DFT (PBEsol) gives Co substituting for As in Rh2Ni2AsP (P4mm) (1 in 4) a DOS near EF (about ±0.4 eV) of 0.571 states/eV per atom, a spin polarization near the Fermi level of -31.02 %, a total spin moment ms of the cell of 4.161 μB and a maximum spin magnetic moment on a single atom of 2.180 μB. HSEsol predicts that the neutral aluminum self-interstitial (Al_i) in Zr2AgAl (P4/mmm) (32-atom simulation cell) has a DOS near EF (about ±0.4 eV) of 0.583 states/eV per atom. DFT (LDA) predicts that lead at the tin position (PbSn) in PdSnF6 (R-3) (substitution level 1/4) has a DOS near EF (about ±0.4 eV) of 0.415 states/eV per atom. hybrid DFT (HSE06) predicts that TiV3 (Fm-3m) has a DOS near EF (about ±0.4 eV) of 1.325 states/eV per atom. DFT (PBEsol) predicts that a neutral gold monovacancy (VAu) (8-fold site) in Au4AgZn2Al (R-3m) (32-atom simulation cell) has a DOS near EF (about ±0.4 eV) of 0.281 states/eV per atom. r2SCAN+D3(BJ) gives YRhAu2 (I-4m2) a DOS near EF (about ±0.4 eV) of 0.393 states/eV per atom. r2SCAN+SOC predicts that aluminum at the silicon position (AlSi) in ErCo2Si2 (I4/mmm) (25% Al-doped) has a DOS near EF (about ±0.4 eV) of 0.821 states/eV per atom, a total spin moment ms of the cell of 5.968 μB, a maximum spin magnetic moment on a single atom of 2.882 μB and a highest atom-resolved orbital moment mL in absolute value of 0.959 μB. DFT (r2SCAN) gives a neutral titanium-on-tantalum antisite (TiTa) (6-fold site) in Ti3Ta3Si4 (C2) (30-atom simulation cell) a DOS near EF (about ±0.4 eV) of 0.371 states/eV per atom. DFT (r2SCAN) predicts that cerium ditelluride (P4/nmm) has a DOS near EF (about ±0.4 eV) of 1.071 states/eV per atom, a spin polarization near the Fermi level of 86.17 % and a maximum spin magnetic moment on a single atom of 0.966 μB. Experimentally, CeTe2 (P4/nmm) has an ordered moment of 0.98 μB (for Ce, neutron powder diffraction). r2SCAN+D3(BJ) gives oxygen at the nitrogen position (ON) (next to 2 Mg, 3 Nb and 1 Sc) in MgScNb2N4 (P2/m) (substitution level 1/16) (remark: doubtful: the cells may differ in a second way, such as a distortion that only some of them made, so their differences needn't come from the stated change) a DOS near EF (about ±0.4 eV) of 0.210 states/eV per atom. hybrid DFT (HSE06) gives Ta5Cu (P-1) a DOS near EF (about ±0.4 eV) of 0.679 states/eV per atom. DFT (LDA) predicts that SrMoO3 (Imma) has a DOS near EF (about ±0.4 eV) of 0.366 states/eV per atom. DFT (r2SCAN) gives Ru substituting for Ir in Ir4InSe8 (I-4m2) (1 in 8) a DOS near EF (about ±0.4 eV) of 0.401 states/eV per atom. DFT (LDA) gives Sc6Zn6SnSi2 (C2/m) a DOS near EF (about ±0.4 eV) of 0.670 states/eV per atom and an energy of mixing ΔE_mix (reference states: Sc2Zn2Sn and Sc2Zn2Si, both in space group Cmmm) of 11.92 meV/atom. DFT (r2SCAN) predicts that Sc4MoAl3 (Fmmm) (remark: doubtful: the average over energy may be far from the value at the Fermi level itself, and can even change the other way) has a DOS near EF (about ±0.4 eV) of 0.574 states/eV per atom. DFT (r2SCAN) gives lead at the magnesium position (PbMg) in MgPt2 (I4_1/amd) (substitution level 1/8) a DOS near EF (about ±0.4 eV) of 0.404 states/eV per atom.